Calculated properties

ZrZnGa2 (P4/mmm, #123) / r2SCAN-L / computed bandgap 0.00 eV
Pd4Ag(110) (Immm, #71), 9.0 Å thick film / HSE06 / computed bandgap 0.00 eV
Mg2HfPt3 (P-3m1) / HSE06 / computed bandgap 0.00 eV
ZrSn2PtSe8 (C2), sheet, 2 layers / HSE06 / computed bandgap 1.58 eV
InAl3P3Sb(11-20) (R3m, #160), 6.1 Å thick film / HSEsol / computed bandgap 0.73 eV
Al2SiO5 (Cmcm, #63) / evGW@r2SCAN / computed bandgap 9.32 eV; vs expt.: Al2SiO5 (Pnma): band gap 9.1 eV (single crystal, XPS valence edge plus core-level electron energy loss onset)
CoIn2 (I4/mcm, #140) / HSE06 / computed bandgap 0.00 eV
Ba8La (I4/mmm), (100) surface, 6.3 Å film / HSE06 / computed bandgap 0.00 eV
BeCd2ZnS4 (R3m, #160) / HSE03 / computed bandgap 2.41 eV
BaCu2Al, (10-10) film, about 7 Å thick (on the ordered crystal's own axes), with Co for the outermost Cu / HSE12s / computed bandgap 0.00 eV
rutile VO2(100), 6.8 Å thick film / r2SCAN / computed bandgap 0.00 eV; vs expt.: bulk VO2 (monoclinic): band gap 0.7 eV (semiconducting phase below 67 C)
ScIn2AlN4 (Pm, #6) / GW (G₀W₀@PBE) / computed bandgap 2.04 eV
Y2Cu2Ga(010) (C2/c, #15), 10.8 Å thick film / HSE06 / computed bandgap 0.00 eV
FrCdI3(001) (C2/m, #12), 18.2 Å thick film / HSE06 / computed bandgap 4.02 eV
Y4CuIn(010) (P2_1/m, #11), 3.5 Å thick film / HSE06 (remark: doubtful: the gap is so narrow that the bands may be crossed or inverted) / computed bandgap 0.06 eV
ordered Cs0.2Rb0.8Br(110) (I4/mmm, #139), 13.9 Å thick film / HISS+SOC / computed bandgap 5.61 eV
Au3Ag4, slab model of the (001) surface, thickness ≈ 12 Å, Cd substituted for the outermost Ag / HSE06 / computed bandgap 0.00 eV
Y2ScN3 (P-3m1, #164) / r2SCAN / computed bandgap 0.46 eV
Sc3RhAl3Si2(10-10) (P-62m, #189), 17.1 Å thick film / PBEsol / computed bandgap 0.00 eV
CaH4O2BrCl (Cm, #8) / HSE06 / computed bandgap 6.28 eV
Ti5In2Bi (I4/mmm), (100) surface, 6.3 Å film / HSE06 / computed bandgap 0.00 eV
Mg3RhCu2In3(10-10) (P-62m, #189), 6.6 Å thick film / r2SCAN / computed bandgap 0.00 eV
AgAl7 (R-3m, #166) / LDA / computed bandgap 0.00 eV
Mo2CrRuN4(11-20) (P3m1, #156), 4.2 Å thick film / HSE06 / computed bandgap 0.00 eV
LiCaGaN2 (P2_1/c, #14) / HSE06 / computed bandgap 3.52 eV
triclinic RuP4 / B3LYP / computed bandgap 2.44 eV; vs expt.: band gap 0.64 eV (h, triclinic, powder, 400 to 550 K, thermal gap, twice the resistivity activation energy, resistivity vs temperature)
NbAuAl(11-20) (P-6m2, #187), 10.9 Å thick film / r2SCAN / computed bandgap 0.00 eV
OsRuAl4 (Pmc2_1, #26) / HSE06 / computed bandgap 0.00 eV
WSTe (Imm2, #44), two-dimensional (2D) nanosheet, 1 ML / HSE06+D3(BJ) / computed bandgap 1.67 eV
CuHgCo2S4 (P2/m, #10) / LDA / computed bandgap 0.00 eV
CsLiI2 (P4/nmm) / evGW0@PBEsol / computed bandgap 5.32 eV
TiTaNbIr(110) (F-43m, #216), 6.7 Å thick film / MS-B86bl / computed bandgap 0.00 eV